Computed values

formula & symmetry & system & functional & remark & result & experimental value \\
\hline
RbCrTe2 & R3m, rhombohedral & - & SCAN & - & largest on-site spin moment 3.361 μ_B & - \\
InB4N5 & Imm2, orthorhombic & at 4.5 GPa & DFT (PBEsol) & - & mean atomic volume 7.2 Å^3/atom & - \\
ordered Sc0.75Al0.25N & I4/mmm, tetragonal & (001) plane strained biaxially by +1% & SevenNet-l3i5 (machine-learned potential) & - & energy relative to the unstrained structure 2.604 meV atom⁻¹; average in-plane stress (tensile positive) 3.753 GPa & - \\
NbS & I41md, tetragonal & - & PET-MAD-S 1.6 (machine-learned potential) & without LO-TO splitting & maximum zone-center phonon frequency (no LO-TO splitting) 365 cm^-1 & - \\
In4BAs3Sb2 & R3m, rhombohedral & - & DFT (PBEsol) & - & bulk modulus B 53 GPa & - \\
CaZr2SeO8 & Cmmm, orthorhombic & keeping the CaZr2TeO8 lattice & HSE06 hybrid DFT & - & ⟨dNN⟩ 1.933 Å; average distance from the Se site to its 6 nearest neighbors 1.831 Å & - \\
Cr2MoFe6Si3 & Immm, orthorhombic & - & MACE-MPA-0 (machine-learned potential) & - & mean atomic volume 11.2 Å^3/atom & - \\
In2PSb & R3m & - & MS0 & - & mean atomic volume 30.2 Å^3/atom & - \\
TaNbV3Al & R3m, rhombohedral & - & HSE06 hybrid DFT & - & mean atomic volume 15.0 Å^3/atom & - \\
SiGe & Amm2 & - & GFN1-xTB (tight binding) & without LO-TO splitting & maximum zone-center phonon frequency (no LO-TO splitting) 430 cm^-1 & Si0.5Ge0.5 (diamond-type random alloy, Fd-3m): highest zone-centre phonon = 490 cm⁻¹ (film, 300 K, Raman scattering) \\
Cd2La2Sb2N & I4/mmm, tetragonal & keeping the Mg2La2Sb2N lattice & DFT (PBEsol) & - & density of states N(E) averaged over approximately EF ± 0.2 eV 0.384 states/eV per atom & - \\
CaMn2P2 & P-3m1, trigonal & - & DFT (PBEsol) & - & density of states N(E) averaged over approximately EF ± 0.2 eV 0.666 states/eV per atom; spin polarization P close to the Fermi level 13.19 %; largest on-site spin moment 1.656 μ_B & ordered moment = 4.2 μB (for Mn, give or take 0.5, at a low temperature, by neutron diffraction, on a single crystal) \\
ordered AlP0.2As0.8 & R3m, rhombohedral & keeping the Ga5PAs4 lattice & HISS & - & calculated energy band gap 2.34 eV & - \\
RbZn4P2Bi & R-3m, rhombohedral & - & DFT (PBEsol) & - & enthalpy of formation -0.15 eV per atom & - \\
Ni2CuIn & I4/mmm & - & SevenNet-0 (machine-learned potential) & - & lowest zone-centre optic mode frequency (negative when imaginary) 127.8 cm^-1 & - \\
Ta2WO8 & Cm, monoclinic & keeping the V2WO8 lattice & LDA+U & - & calculated energy band gap 1.89 eV & - \\